tetragonal InLiTl$_2$Cl$_6$ in P4/mmm by PBE (remark: doubtful: it includes the strain energy of another functional's geometry) => formation energy from the elements -1.22 eV per atom
tetragonal Na$_3$Cl$_2$Br in I4/mmm, biaxially strained by +2% in the (110) plane by PBE => calculated electronic band gap 4.46 eV
α-PbO2-type germanium dioxide by PBE => electron band mass 0.17 m_e
tetragonal Al$_2$AgCo in P4/mmm, -3.6% (001) biaxial strain, out-of-plane dimension fixed by LDA => net magnetization 0.00 μB/atom
trigonal Mg$_3$S$_2$Se in P$\bar{3}$m1, biaxially strained by -2% in the (11$\bar{2}$0) plane by LDA => lowest zone-centre optic mode frequency (negative when imaginary) 119.5 cm-1, relative permittivity ε$_r$ (electronic contribution, averaged over directions) 5.889
tetragonal MgCaTe$_2$Se$_8$ in I$\bar{4}$ by MS2 => average DOS within approximately ±0.4 eV of the Fermi level 0.428 states/eV per atom
orthorhombic Ti$_3$SrBa$_2$O$_9$ in Cmmm, P = 16 GPa by r²SCAN => calculated lowest direct bandgap 2.462 eV
HfWO5 in Pm, +1% biaxial strain in the (001) plane by PBEsol => volume 13.8 A^3/atom
monoclinic GaIn$_4$Sb$_5$ in Cm, biaxially strained by -1.2% in the (001) plane by PBE (remark: doubtful) => total energy per atom referenced to zero strain 2.143 meV per atom
Ga3P2As in P3m1, at 2 GPa by PET-MAD-S 1.6 (machine-learned potential) => volume 20.5 A^3/atom
rhombohedral SnGaCo$_3$S$_2$ in R$\bar{3}$m by HSE06 (remark: doubtful: the step to a band edge, which was taken from another method's bands, may not hold here) => calculated lowest direct bandgap 0.727 eV
tetragonal AlGa$_2$P$_3$ in I$\bar{4}$m2, biaxially strained by -1% in the (110) plane by PBEsol => relative change in the (110) interplanar spacing 0.936 %
Rb4Pd3Ni3S8 in C2, +2% biaxial strain in the (001) plane, other dimensions held by PBE => total energy per atom referenced to zero strain 2.675 meV per atom, average in-plane stress (σ$_{xx}$ + σ$_{yy}$)/2 (tensile > 0) 0.818 GPa
SiO2 in P1, -1.2% biaxial strain in the (001) plane by Vashishta (force field) => total energy per atom referenced to zero strain 0.782 meV per atom, average in-plane stress (σ$_{xx}$ + σ$_{yy}$)/2 (tensile > 0) -0.626 GPa
rhombohedral PbSrSe$_2$ in R$\bar{3}$m by WC => harmonic mean of the directional hole effective masses 0.322 m_e
fluorite cadmium fluoride in Fm$\bar{3}$m, P = 1.5 GPa by PET-MAD-S 1.6 (machine-learned potential) => volume 12.8 A^3/atom; vs experimental value: CdF2 (Fm-3m) at ambient pressure: volume = 13.03 Å³/atom (diffraction)
AsF5 in I4/m by r2SCAN+rVV10 => calculated lowest direct bandgap 4.455 eV
cubic perovskite potassium tantalate, biaxially strained by +2.4% in the (111) plane by PBE (remark: doubtful) => harmonic mean of the directional hole effective masses 1.571 m_e
Li8SeS3 in Pm-3m by PBE => volume 16.1 A^3/atom
Pb$_3$GeSSe$_2$Te, freestanding sheet, ε$_{xx}$ = +1.5%, other strain components zero, x ∥ shortest lattice vector by PBE => calculated electronic band gap 1.06 eV
Cu$_2$CaSr$_2$Bi$_2$O$_8$ (Bi2212) in I4/mmm, P = 1.5 GPa by PBE+D3(BJ) => a-axis lattice constant 3.711 angstrom, c lattice constant 30.67 angstrom, crystallographic density D$_x$ 6.985 g/cm³, mean NN distance 2.149 angstrom, smallest first-neighbour distance of bismuth 2.055 angstrom, maximum first-shell bond length around bismuth 2.055 angstrom; vs experimental value: Cu2CaSr2Bi2O8 (2212, I4/mmm) at ambient pressure: density = 6.4 g/cm³; Cu2CaSr2Bi2O8 (I4/mmm) at ambient pressure: a = 3.836 Å
monoclinic PbGe$_3$Se$_2$Te$_2$ in C2/m by MACE-MPA-0 (machine-learned potential) => lowest zone-centre optic mode frequency (negative when imaginary) -72.58 cm-1
InGa3PAs3 in Pm, -2.25% uniaxial strain along [010], other dimensions held by PBE0@PBE => calculated electronic band gap 1.67 eV
CoCu2Al in P4mm by PW91 (remark: doubtful: it includes the strain energy of another functional's geometry) => formation energy from the elements -0.13 eV per atom
monoclinic SnGe$_3$S$_2$Se$_2$ in Pm, +1.2% [010] uniaxial strain by rev-vdW-DF2 => a-axis lattice constant 4.293 angstrom, unit-cell parameter b 3.919 angstrom, c lattice constant 11.04 angstrom, crystallographic density D$_x$ 4.994 g/cm³, mean NN distance 2.513 angstrom, smallest first-neighbour distance of germanium 2.405 angstrom
orthorhombic Mo$_3$WTe$_8$ in Pmm2, biaxially strained by -0.8% in the (010) plane by rev-vdW-DF2 (remark: doubtful) => electron band mass 0.46 m_e
FeCoPt in I4mm by PBE (remark: doubtful) => c lattice constant 10.42 angstrom
RbAg3O2 in P-3m1 by PBEsol => electron band mass 1.64 m_e
orthorhombic ReW in Cmmm, biaxially strained by -1% in the (100) plane by EAM (force field) (remark: without LO-TO splitting) => highest optical phonon frequency at Γ 226 cm-1
monoclinic NiPdRu$_2$Si$_8$ in P2/m by PET-OMat-S (machine-learned potential) (remark: without LO-TO splitting) => highest optical phonon frequency at Γ 363 cm-1
rhombohedral Pb$_2$SSe in R3m by AM05 => calculated lowest direct bandgap 1.238 eV; vs experimental value: PbS0.5Se0.5 (alloy, Fm-3m): band gap = 0.33 eV (300 K)
HfZr2GeO8 in P-4m2 by PBE => calculated electronic band gap 1.12 eV